Q: What does DFT (PBEsol) give for rutile germanium(IV) oxide?
A: The cell volume per atom is 9.4 A^3/atom.
In experiments on it, the volume is 9.21 Å³/atom (diffraction).

Q: What does r2SCAN+rVV10 give for Ni3B (Pnma)?
A: The cell volume per atom is 9.1 A^3/atom.
Measurements on it find a volume of 9.48 Å³/atom (293 K, diffraction).

Task: estimate the revPBE+D3 result for beta-AgI (P63mc).
Answer: cell volume per atom 34.0 A^3/atom
Experimentally, it has a volume of 34.03 Å³/atom (diffraction).

Q: What does r2SCAN meta-GGA give for rock-salt lutetium(III) nitride?
A: The cell volume per atom is 13.4 A^3/atom.
Experimentally, it has a volume of 13.53 Å³/atom (diffraction).

Task: estimate the r2SCANh result for triclinic disilver dimolybdate.
Answer: cell volume per atom 13.3 A^3/atom
Experimentally, it has a volume of 13.36 Å³/atom (diffraction).

Task: estimate the B3LYP result for orthorhombic europium manganite.
Answer: cell volume per atom 12.1 A^3/atom
When it is measured, the volume is 11.67 Å³/atom (diffraction).

Q: What does rVV10 give for rock-salt sodium bromide (Fm3̄m)?
A: The cell volume per atom is 26.3 A^3/atom.
As measured, it has a volume of 26.64 Å³/atom (diffraction).

Q: What does OFR2 give for titanium tin carbide MAX phase (P6₃/mmc)?
A: The cell volume per atom is 14.7 A^3/atom.

Q: What does HSE06+D3 give for HfB₂O₅ (P2₁/c)?
A: The cell volume per atom is 8.3 A^3/atom.

Q: What does PBE0 give for Pb₂MnO₄ (P4̄2₁c)?
A: The cell volume per atom is 15.2 A^3/atom.
In the lab, Pb2MnO4 (P-421c) shows a volume of 14.98 Å³/atom (diffraction).

Q: What does HSE06 hybrid DFT give for α-BaZn₂As₂ (Pnma)?
A: The cell volume per atom is 23.4 A^3/atom.
Experiment gives it a volume of 23.19 Å³/atom (diffraction).

Q: What does revTPSS give for cubic ZrO2 (Fm-3m)?
A: The cell volume per atom is 11.0 A^3/atom.
Experimentally, ZrO2 (Fm-3m) has a volume of 10.99 Å³/atom (diffraction).